Computed values

MoS2 [P-6m2]; rev-vdW-DF2; volume: 18 Å³ per atom; vs measured: MoS2 (R3m): volume 17.68 Å³/atom (diffraction)
3R-AgInO2, -3% biaxial strain in the (11-20) plane, other dimensions held; r2SCAN meta-GGA; electron effective mass: 0.36 electron masses
O2 Sc1 [C2/m, no. 12], +1.2% biaxial strain in the (001) plane; r2SCAN+D3(BJ); hole mass (harmonic mean over directions): 1.710 m_e; energy relative to the unstrained cell: 2.906 meV/atom; mean in-plane stress, positive in tension: 3.632 GPa
Cd1 Pd2 [C2/m, no. 12]; PET-OMat-S (machine-learned potential); volume: 17 Å³ per atom
Co8 Cu1 Ti1 W2 [P3m1, no. 156]; r2SCAN meta-GGA; volume: 12 Å³ per atom
Co2 Pt1 [Cmcm, no. 63], -1.2% uniaxial strain along [100]; HSE06 hybrid DFT; magnetic moment: 1.5 μB per atom
CsMg3CdP3 [Pmm2]; r2SCAN meta-GGA; volume: 25 Å³ per atom
CO2 [Pbcn]; DD-r2SCANH; theoretical band gap: 12.0 eV
Co6 Fe1 Ni1 [Cmmm, no. 65]; PET-OMat-S (machine-learned potential); formation energy: 0.0 eV per atom
Fe4 O13 Sb5 [P-1, no. 2], on the lattice of Fe4As5O13; DFT (PBEsol); magnetic moment: 0.9 μB per atom
C5H5N3Te [P-1]; DFT-LDA; electron effective mass: 1.39 electron masses
Ga1 Ge1 V4 [P4/mmm, no. 123]; r2SCAN meta-GGA (remark: doubtful: two programs disagree under PBEsol); extinction coefficient at 589 nm: 3.049
Ge2 Si1 Ta2 Ti3 Zr1 [Amm2, no. 38]; DFT (PBEsol); formation energy: -0.7 eV per atom
Co2 Pu1 Si2 [Fmmm, no. 69], +2.25% uniaxial strain along [100]; WC; density of states within about 0.4 eV of the Fermi level: 1.733 states/eV per atom; largest spin moment on one atom: 4.660 μB
beta-tetrathiafulvalene (C6H4S4); CHGNet 0.3.0+D3(BJ) (machine-learned potential); volume: 14 Å³ per atom; vs measured: volume 14.46 Å³/atom (100 K, diffraction)
Ga1 Mg1 S1 Sc1 Se2 Te1 [P1, no. 1]; r2SCAN meta-GGA; electron effective mass: 0.63 electron masses